* Sc₂PtSn, (110) film, film thickness ~9 Å, plane indexed on the ordered lattice: WC density of states within about 0.2 eV of the Fermi level 0.442 states/eV per atom
* tetragonal AgBiF₄(101) surface in P4/mmm, 6.5 Å thick film: vdW-DF3-opt2 (remark: doubtful: it includes the strain energy of another functional's geometry) surface energy 0.39 J/m²
* trigonal Au₄In₃Sn₃ in P3m1: PET-OMat-S (machine-learned potential) elastic constant C44 18.99 GPa, Poisson's ratio (Hill average) 0.366
* 2H-tantalum disulfide, point defect Zr_Ta, sublattice concentration 1/8: r2SCAN+rVV10 (remark: doubtful: the cells may differ in a second way, such as a distortion that only some of them made, so their differences needn't come from the stated change) density of states within about 0.4 eV of the Fermi level 0.525 states/eV per atom
* hexagonal CaNi₂Ga(10-10) surface in P6₃/mmc, 7.1 Å thick film: HSE06 density of states within about 0.2 eV of the Fermi level 0.359 states/eV per atom
* Co2Ni3 in C2/m: RPA@PBEsol (remark: doubtful: it includes the strain energy of another functional's geometry) formation energy -0.01 eV per atom
* cubic tungsten in Pm-3n, point defect La_W (12-fold site), with 3.12% lanthanum: r2SCAN lattice constant a 5.088 Å, mean distance from the doped site to its 12 nearest neighbours 2.959 Å, change in volume per atom 2.088 %
* tetragonal Cd₃ZnTe₄ in I-42m: PET-OMat-S (machine-learned potential) formation energy -0.46 eV per atom
* NiAu, (001) film, ~14 Å thick, outermost Au replaced by Pd: HSE06 calculated band gap 0.00 eV
* SnSSe in P63mc, Cl substituting for Se, 25% Cl: HSEsol calculated gap between filled and empty levels 0.000 eV
* tetragonal Co₂PtPd(110) surface in P4/mmm, 9.3 Å thick film: vdW-DF2 magnetic moment 1.12 μB per atom
* orthorhombic Mn₂Fe₂Co₃ in Imm2: MEAM (force field) shear modulus (Hill average) 62.19 GPa, Young's modulus (Hill average) 167.0 GPa, Poisson's ratio (Hill average) 0.343, longitudinal speed of sound in a polycrystal 5.644 km/s, transverse speed of sound in a polycrystal 2.760 km/s, elastic Debye temperature 408.0 K
* tetragonal FeIr₃Ga₂(101) surface in P4/mmm, 8.5 Å thick film: optB88-vdW work function 4.44 eV
* Ti2ZrMoTe8 in P2/m, sheet, 1 layer: rVV10 (remark: not the ground state) work function 4.91 eV
* hexagonal zirconium monotelluride in P-6m2, point defect Mn_Zr, sublattice concentration 1/18: BLYP density of states within about 0.4 eV of the Fermi level 0.424 states/eV per atom, spin polarisation near the Fermi level 10.63 %, net spin moment of the cell 3.552 μB, largest spin moment on one atom 3.922 μB
* chalcopyrite CuBSe₂, point defect In_Cu, sublattice concentration 1/10: AM05 calculated widest gap near the Fermi level 0.751 eV, calculated gap between filled and empty levels 0.336 eV
* tetragonal Ti₂WGe₂ in P4/mbm: r2SCAN density of states within about 0.4 eV of the Fermi level 0.408 states/eV per atom
* orthorhombic WSnS₃Se(110) surface in Imm2, 5.1 Å thick film: r2SCAN surface energy 0.24 J/m²
* monoclinic MgCd₂Cl₆ in C2/m, sheet, thickness of 2 layers: rVV10 electron effective mass 0.43 electron masses
* TaRh₃, (0001) film, ~11 Å thick, outermost Rh replaced by Co: HSE12s magnetic moment 0.44 μB per atom
* Mg6CdZnS8 in P4/mmm, Bi substituting for S (next to 6 Mg), 1 in 16: DD-PBE0 calculated gap between filled and empty levels 0.000 eV
* wurtzite CdTe in P63mc, (10-10) surface, 15.8 Å film: PBE0@PBE calculated smallest direct gap 2.464 eV; vs experimental value: CdTe (P63mc): band gap 1.47 eV (film, UV-Vis absorption)
* tetragonal Cd₃HgS₄ in P-4m2, point defect P_S (next to 4 Cd), sublattice concentration 1/16: LDA calculated widest gap near the Fermi level 0.233 eV, calculated gap between filled and empty levels 0.000 eV
* trigonal CsNa₅Bi₂(11-20) surface in P3m1, 5.4 Å thick film: r2SCAN ionization energy 2.45 eV
* monoclinic Mg₃CdZn₃O₇ in Cm, neutral point defect Va_Zn (site 1 of 3), 28-atom simulation cell: PBEsol net spin moment of the cell 2 μB, largest spin moment on one atom 0.393 μB
* orthorhombic AgCuNiSn in Ama2, point defect Pd_Cu, sublattice concentration 1/8: PBEsol density of states within about 0.4 eV of the Fermi level 0.434 states/eV per atom
* La2AsSe in Pmmn, neutral Se vacancy, 32-atom cell: r2SCAN mean outward shift of the defect site's first shell of neighbours 0.025 Å, largest shift of a host atom 0.027 Å
* SrIr4Zn8 in C2/m: PBEsol density of states within about 0.4 eV of the Fermi level 0.425 states/eV per atom
* BiTaO4 in P-1, Ni substituting for Bi (site 2 of 2), 25% Ni: rev-vdW-DF2+U (remark: doubtful) calculated widest gap near the Fermi level 0.990 eV; vs experimental value: undoped BiTaO4 (P-1): band gap 2.77 eV (powder, UV-visible diffuse reflectance)
* cubic Ta₁₂SnAu₃ in Fm-3: r2SCAN+SOC (remark: doubtful: it includes the strain energy of another functional's geometry) energy of mixing from Ta3Sn and Ta3Au in the Pm-3n structure 3.070 meV/atom
* Cu3GaAl2Se6 in C2, S substituting for Se (site 4 of 6), 1 in 12: PBEsol calculated widest gap near the Fermi level 0.681 eV, calculated gap between filled and empty levels 0.681 eV
* tetragonal CaCo₄As₂(001) surface in P4₂/mnm, 9.0 Å thick film: HSE06 (remark: doubtful: the cells may be in different spin or electronic states, so their differences needn't come from the stated change) magnetic moment 1.14 μB per atom